Compound, Symmetry, System, Method, Remark, Result, observed
HgZn4SeTe4, "P1, #1", -, r²SCAN, -, mean electron mass 0.09 electron masses, -
Pb2SeTe, "Cm, #8", -, HSE06, -, onset of strong absorption (10 per μm) 1.671 eV; reflectance at 589 nm 51.69 %; refractive index at 589 nm 5.632; extinction coefficient at 589 nm 1.626; refractive index at 193 nm 0.738; extinction coefficient at 193 nm 1.940, -
TaLaSr2O6, "C2/m, #12", -, HSE06, -, shortest distance from La to its first shell of neighbours 2.366 Å; longest distance from La to its first shell of neighbours 2.410 Å, -
Hg5Pb2SeTe6, "R3m, #160", -, GGA-PBEsol, -, energy of formation -0.15 eV per atom, -
C14H6Mn2O6, P-1, at 1.5 GPa, HSE06+D3, -, lattice constant a 6.501 Å; lattice constant b 6.641 Å; lattice constant c 8.058 Å; density 2.057 g/cm³; mean distance to the nearest neighbour 1.182 Å; shortest distance from H to its first shell of neighbours 1.073 Å, "C14H6Mn2O6 (P-1): a = 6.764, b = 6.99, c = 8.232 Å (single crystal, 150 K, single-crystal X-ray diffraction, on the paper's own axes)"
NpLi4O5, "I4/m, #87", -, GGA-PBEsol, doubtful, mean electron mass 3.06 electron masses, -
C7BrF4N, "Pna21, #33", -, HSE06+D3, -, lattice constant a 14.98 Å; lattice constant b 8.260 Å; lattice constant c 6.131 Å; density 2.223 g/cm³; mean distance to the nearest neighbour 1.352 Å; shortest distance from Br to its first shell of neighbours 1.856 Å, "a = 14.674, b = 8.28, c = 6.137 Å (180 K, diffraction, on the paper's own axes)"
Y4Ge3, "I-43d, #220", at 1.5 GPa, r²SCAN, -, density of states within about 0.4 eV of the Fermi level 0.401 states/eV per atom, -
Ir5Pt, Cmmm, -, r²SCAN, -, volume 14.5 Å³ per atom, -
ZnBeCu4Ge2Se6Te2, "Pm, #6", -0.8% biaxial strain in the (001) plane, BEEF-vdW, -, volume 23.4 Å³ per atom, -
RuOsNa2F12, "C2, #5", -, GGA-PBEsol, -, lattice constant a 11.22 Å; lattice constant b 9.021 Å; lattice constant c 5.228 Å; density 4.010 g/cm³; mean distance to the nearest neighbour 1.934 Å; β of the conventional cell 117.7 °, -
Cd4PbSe5, "I4/mmm, #139", -, GGA-PBEsol, -, density of states within about 0.2 eV of the Fermi level 0.138 states/eV per atom, -
Sn2Mn3, "Pnma, #62", +3.6% shear strain between [100] and [010], HSE06, -, net moment 2.51 μB per atom, -
Al4Cu3Ir, "P4/mmm, #123", -, rMS-RPBEl, -, density of states within about 0.2 eV of the Fermi level 0.323 states/eV per atom, -
CSi3, "P3m1, #156", -, r²SCAN, -, density 2.710 g/cm³; mean distance to the nearest neighbour 2.023 Å; lattice constant a 3.412 Å; lattice constant c 17.55 Å; mean distance from the C site to its 4 nearest neighbours 2.013 Å, -
SnInCu6, "P-6m2, #187", +0.75% biaxial strain in the (0001) plane, r²SCAN, -, lattice constant a 5.539 Å; lattice constant c 4.252 Å; density 9.038 g/cm³; mean distance to the nearest neighbour 2.611 Å; shortest distance from Cu to its first shell of neighbours 2.570 Å; longest distance from Cu to its first shell of neighbours 2.969 Å, -